Crystal & Space group & Case & Method & Remark & Result & experimental value \\
\hline
orthorhombic BaMg₅Sb₄ & Pmmn & - & r2SCAN+rVV10 & - & net magnetic moment μ 0.00 μB per atom & - \\
hexagonal CeCoP & P6₃/mmc & - & r2SCAN meta-GGA & - & net magnetic moment μ 0.03 μB per atom & - \\
C14 ZrMn₂ & P6₃/mmc & - & DFT (PBE) & - & net magnetic moment μ 0.42 μB per atom & - \\
ZrNiAs & Pnma & - & r2SCAN meta-GGA & - & net magnetic moment μ 0.00 μB per atom & - \\
orthorhombic PbLuCuS₃ & Cmcm & - & DD-r2SCANH with spin-orbit coupling & - & DD-r²SCANH E_g(min. direct) − E_g(fundamental) 0.46 eV & - \\
W4MnB3 & I4/mcm & - & r2SCAN meta-GGA & - & largest atomic magnetic moment 2.15 Bohr magnetons; magnetic polarization J 0.00 T; magnitude of the spin polarisation P at the Fermi energy 0.0 %; energetic preference for ferromagnetism over the lowest-lying alternative ordering -42 meV per magnetic atom & - \\
monoclinic TlAg₃O₃ & C2/m & - & r2SCAN meta-GGA & - & formation energy per atom -0.19 eV atom⁻¹ & - \\
cubic RbK₂ScF₆ & Fm-3m & - & r2SCAN meta-GGA & - & formation energy per atom -3.48 eV atom⁻¹ & - \\
LaCoIn5 & P4/mmm & - & r2SCAN meta-GGA & - & ρ 7.81 g cm⁻³; decomposition energy (negative if stable) 15 meV/atom; cohesive energy E_c 3.28 eV atom⁻¹; density of states at the Fermi level 0.35 per eV per atom & - \\
Tl2PbHgF6 & R3 & - & r2SCAN+rVV10 & - & net magnetic moment μ 0.00 μB per atom & - \\
Ag2TeBr6 & R-3 & - & r2SCAN+D4 & - & calculated bandgap 2.20 eV & - \\
orthorhombic Na₂NiO₂ & Cmc2₁ & - & r2SCAN meta-GGA & - & net magnetic moment μ 0.00 μB per atom & - \\
HfFeRu2 & Fm-3m & - & r2SCAN meta-GGA & - & largest atomic magnetic moment 3.40 Bohr magnetons; magnetic polarization J 0.83 T; magnitude of the spin polarisation P at the Fermi energy 57 %; energetic preference for ferromagnetism over the lowest-lying alternative ordering 11 meV per magnetic atom & - \\
hexagonal Lu₃AuSiS₇ & P6₃ & - & r2SCANh & - & V/N 19.9 A^3/atom & - \\
tetragonal Ti₂Co₂GeSb & I-42d & - & DFT (PBE) & - & formation energy per atom -0.55 eV atom⁻¹ & - \\
RbAg2As & I41/amd & - & HSE06 hybrid DFT & - & calculated direct gap E_g^dir 0.94 eV & - \\
trigonal LiMnOF & P3m1 & - & r2SCAN+U & - & net magnetic moment μ 0.00 μB per atom & - \\
perovskite KNiF₃ & Pm-3m & transition: Néel & PBE+U linear response, Monte Carlo & - & AFM transition temperature T_N from linear-response J_ij 194 K & Néel temperature = 246 K (perovskite, single crystal) \\
Cs2SbBrCl4 & I4mm & - & r2SCAN+rVV10 & - & V/N 35.0 A^3/atom & - \\
trigonal Cs₂CrO₄ & P-3m1 & - & DFT (PBE) & - & calculated direct gap E_g^dir 3.08 eV & - \\
Fe2AlB2 & Cmmm & - & r2SCAN meta-GGA & - & V/N 9.1 A^3/atom & volume = 9.28 Å³/atom (diffraction) \\
monoclinic TlV₂Cl₅ & P2₁/m & - & r2SCAN+rVV10 & - & ρ 4.34 g cm⁻³; decomposition energy (negative if stable) 46 meV/atom; cohesive energy E_c 3.95 eV atom⁻¹ & - \\
monoclinic Rh₂TeBr₅ & C2/m & - & an optimally tuned hybrid (PBE-based, with a spin-orbit correction) & - & calculated difference between the minimum direct gap and the fundamental gap with the optimally tuned hybrid functional 0.00 eV & - \\
K2MnO4 & C2/m & - & r2SCAN+U & the magnetic order is undecided & net magnetic moment μ 0.14 μB per atom & - \\